{"formula": "In6P4SbAs", "sg": "Cm", "xc": "GFN1-xTB (tight binding)", "cell volume per atom [Å^3/atom]": 27.9}
{"formula": "BiInSb₂S₆", "sg": "Cm", "xc": "PET-OMat-S+D3(BJ) (machine-learned potential)", "cell volume per atom [Å^3/atom]": 23.9}
{"formula": "ordered Ge₀.₃₇₅Si₀.₆₂₅", "sg": "R3m", "case": "uniaxially strained by +1.6% along [0001]", "xc": "DFT (r2SCAN)", "cell volume per atom [Å^3/atom]": 21.3}
{"formula": "Zr₃VIn₂C₂", "sg": "P3m1", "xc": "DFT-PBEsol", "cell volume per atom [Å^3/atom]": 16.7}
{"formula": "CaAs2O6", "sg": "P-31m", "xc": "PET-OMAD-S (machine-learned potential)", "cell volume per atom [Å^3/atom]": 11.7}
{"formula": "CdNi", "sg": "R3̄m", "xc": "optB86b-vdW", "cell volume per atom [Å^3/atom]": 15.4, "measured": "CdNi (Fd-3m): volume 15.41 Å³/atom (293 K, diffraction)"}
{"formula": "B4PAsSb2", "sg": "I-42m", "xc": "SevenNet-l3i5 (machine-learned potential)", "cell volume per atom [Å^3/atom]": 15.2}
{"formula": "Al₂Sc₂Zr", "sg": "I4/mmm", "xc": "DFT (r2SCAN)", "cell volume per atom [Å^3/atom]": 20.5}
{"formula": "AgZnAlSe₃", "sg": "Cm", "xc": "MACE-MPA-0 (machine-learned potential)", "cell volume per atom [Å^3/atom]": 24.9}
{"formula": "Ba₂BeN₂", "sg": "I4/mmm", "case": "uniaxially strained by -0.75% along [100]", "xc": "DFT (r2SCAN)", "cell volume per atom [Å^3/atom]": 20.4}
{"formula": "Zn2SiO4", "sg": "I-42d", "case": "at 9 GPa", "xc": "r2SCAN+D3(BJ)-ATM", "cell volume per atom [Å^3/atom]": 10.6, "measured": "Zn2SiO4 (R-3) at ambient pressure: volume 12.52 Å³/atom (diffraction)"}
{"formula": "Ti3RhZn2", "sg": "P4mm", "xc": "DFT (r2SCAN)", "cell volume per atom [Å^3/atom]": 15.2}
{"formula": "MgCdS2", "sg": "I41/amd", "xc": "DFT (LDA)", "cell volume per atom [Å^3/atom]": 18.2}
{"formula": "AlPSiS", "sg": "P3m1", "xc": "r2SCAN+rVV10", "cell volume per atom [Å^3/atom]": 21.3}
{"formula": "Ta3Ga2", "sg": "P4/mbm", "xc": "DFT (LDA)", "cell volume per atom [Å^3/atom]": 15.9}
{"formula": "NbTaCo", "sg": "Imma", "xc": "DFT-PBEsol", "cell volume per atom [Å^3/atom]": 15.3}
{"formula": "ordered Sn₀.₁Si₀.₃Ge₀.₆", "sg": "Cm", "xc": "GFN1-xTB (tight binding)", "cell volume per atom [Å^3/atom]": 24.3}
{"formula": "V₃IrPt₂", "sg": "C2/m", "xc": "DFT-PBEsol", "cell volume per atom [Å^3/atom]": 13.7}
{"formula": "Ba₂CdO₃", "sg": "Immm", "xc": "hybrid DFT (HSE06)", "cell volume per atom [Å^3/atom]": 18.2}
{"formula": "LaAuGa₂", "sg": "R3̄m", "xc": "DFT-PBEsol", "cell volume per atom [Å^3/atom]": 21.4}
{"formula": "Ta₃Ga₃B", "sg": "Imm2", "xc": "DFT-PBEsol", "cell volume per atom [Å^3/atom]": 14.4}
{"formula": "SnGe₂N₄", "sg": "Imma", "case": "+1.5% (010) biaxial strain", "xc": "PET-OMat-S (machine-learned potential)", "cell volume per atom [Å^3/atom]": 11.7}
{"formula": "ilmenite-type ZnGeO₃", "sg": "R3̄", "case": "-2.4% (0001) biaxial strain", "xc": "rigid-ion Morse (force field)", "cell volume per atom [Å^3/atom]": 9.4}
{"formula": "LiIBr₂", "sg": "P6₃/mmc", "case": "uniaxially strained by +2% along [11̄00]", "xc": "DFT-PBEsol", "cell volume per atom [Å^3/atom]": 30.7}